Calculated properties

Cs2Te3 (Cmc2_1, #36) was studied in r²SCAN+rVV10, where its V/N equals 44.6 Å3/atom. Within DFT-r2SCAN, LiZrAs (Pnma) is found to have a V/N of 16.9 Å3/atom. Within r²SCAN+rVV10, As2BaIrRu (I-4m2, #119) is found to have a V/N of 21.2 Å3/atom. As3Lu2O12Rb3 (C2/c, #15) was studied in DFT-r2SCAN, where its V/N equals 15.4 Å3/atom. Within DFT-r2SCAN, CO4RbTl (Pm, #6) is found to have a V/N of 15.2 Å3/atom. Within DFT-r2SCAN, Cl6K2Ti (I4/m, #87) is found to have a V/N of 26.5 Å3/atom. When Cl6K2Ti (Fm-3m) is measured, the volume is 26.08 Å³/atom (diffraction). Zn2Si2As3P (Fmm2) was studied in DFT-r2SCAN, where its V/N equals 20.7 Å3/atom. Hf2Ir5Ni (P4/mmm, #123) was studied in DFT-r2SCAN, where its V/N equals 14.9 Å3/atom. Within DFT-r2SCAN, La7Pt3 (P6_3mc, #186) is found to have a V/N of 30.7 Å3/atom. LiMoO6Ta (P31c, #159) was studied in DFT (LDA), where its V/N equals 10.4 Å3/atom. Within r²SCAN+rVV10, PtSSe (C2/m, #12) is found to have a V/N of 20.3 Å3/atom. InAlSiO4 (R3c) was studied in DFT-r2SCAN, where its V/N equals 16.6 Å3/atom. Within DFT-HSE06, RbZn2AsTe (Pnma) is found to have a V/N of 27.0 Å3/atom. Within HSE06+D3, Ca2AsI (R-3m) is found to have a V/N of 29.1 Å3/atom. Measurements on it find a volume of 31.10 Å³/atom (diffraction). Within DFT-PBE, Ni2HfTe2 (P-3m1) is found to have a V/N of 23.5 Å3/atom. 1T-SSeTi was studied in r²SCAN+rVV10, where its V/N equals 20.7 Å3/atom. Within r²SCAN+rVV10, α-Bi2Pd is found to have a V/N of 25.1 Å3/atom. In experiments on Bi2Pd (C2/m), the volume is 24.95 Å³/atom (diffraction). BrCaH (P4/nmm, #129) was studied in r²SCAN+rVV10, where its V/N equals 19.3 Å3/atom. In experiments on it, the volume is 19.62 Å³/atom (diffraction). Within r²SCAN+rVV10, NbO2Rb (P6_3/mmc, #194) is found to have a V/N of 13.5 Å3/atom. Within DFT-r2SCAN, Li3YF6 (R3) (no spin) is found to have a V/N of 10.8 Å3/atom. Within DFT-r2SCAN, BaIr2P2 (I4/mmm, #139) is found to have a V/N of 20.0 Å3/atom. Measurements on it find a volume of 19.58 Å³/atom (diffraction). Within DFT-r2SCAN, KCuH2 (I-42d) is found to have a V/N of 13.3 Å3/atom. AgCaS3Y (R3m, #160) was studied in DFT-r2SCAN, where its V/N equals 23.3 Å3/atom. Within DFT-r2SCAN, MgBeC (P63/mmc) is found to have a V/N of 9.5 Å3/atom. PrOs2B2 (Fddd) was studied in DFT-r2SCAN, where its V/N equals 15.2 Å3/atom. Within r²SCAN+D4, BrH4N phase IV is found to have a V/N of 10.7 Å3/atom. As measured, it has a volume of 10.67 Å³/atom (diffraction). Within DFT-r2SCAN, Al3Ca2O6 (I-43m, #217) is found to have a V/N of 16.5 Å3/atom. Lu6YOs3 (P63mc) was studied in DFT-r2SCAN, where its V/N equals 23.8 Å3/atom. Within DFT-r2SCAN, Li7Mo2NiO10 (P-1, #2) is found to have a V/N of 8.8 Å3/atom. Within DFT-r2SCAN, BaCu2Sb4 (I4/mmm, #139) is found to have a V/N of 29.6 Å3/atom. BiTe (P-3m1) was studied in rev-vdW-DF2, where its V/N equals 34.9 Å3/atom. Measurements on it find a volume of 33.94 Å³/atom (diffraction). Within r²SCAN+rVV10, NaPd2S3 (P63mc) is found to have a V/N of 19.8 Å3/atom.